Simulation summary

Within HSEsol, CdCsF₃ in Pm-3m is found to have a calculated band gap of 5.4 eV.

corundum-type Cr₂O₃ (at 10 GPa) was studied in SCAN, where its magnetic moment equals 0.0 μB per atom.

AlBN₂ in P-4m2 ((110) in-plane biaxial strain of +1%) was studied in PBEsol, where its lowest optical phonon at the zone centre (negative if imaginary) equals 416.2 cm⁻¹, its mean electronic relative permittivity equals 4.889 and its long-wavelength refractive index (mean over directions) equals 2.211.

CrYGe₃ in P6₃/mmc (in the ferromagnetic phase) was studied in r2SCAN, where its magnetic moment equals 0.3 μB per atom.

Within SCAN, TaHf₂ScO₈ in I-4 is found to have a calculated smallest direct gap of 4.436 eV.

In3Al4P3As4 in R3m (+0.8% biaxial strain in the (0001) plane) was studied in PET-OMAD-S+D3(BJ) (machine-learned potential), where its volume equals 24 Å³ per atom.

Al₃AsSb₂ in P3m1 was studied in LDA, where its lowest optical phonon at the zone centre (negative if imaginary) equals 48.48 cm⁻¹.

Within r2SCAN, PbAg₂O₂ in C2/c ((001) in-plane biaxial strain of -1.5%) is found to have an energy relative to the unstrained cell of 1.365 meV/atom and a mean in-plane stress, positive in tension of -0.698 GPa.

Experiment gives Ta2O5 (Pmmm) at ambient pressure a volume of 12.73 Å³/atom (diffraction). Within PET-OMAD-S+D3(BJ) (machine-learned potential), Ta₂O₅ in I4/mmm (at 5 GPa) is found to have a volume of 18 Å³ per atom.

Within PBEsol, AlGa₇P₆Sb₂ in Pm ((001) in-plane biaxial strain of -3%) is found to have a lattice constant a of 9.174 Å, a lattice constant b of 3.832 Å, a lattice constant c of 9.678 Å, a density of 4.615 g/cm³, a mean distance to the nearest neighbour of 2.359 Å and a shortest distance from Al to its first shell of neighbours of 2.299 Å.

Within PBE, AlYPAs in R3m is found to have a volume of 27 Å³ per atom.

Ge₂C in P3m1 (at 4 GPa) was studied in PBEsol (remark: doubtful: the k-mesh, or the interpolation on it, may be too coarse), where its mean distance to the nearest neighbour equals 2.080 Å and its longest distance from Ge to its first shell of neighbours equals 2.721 Å.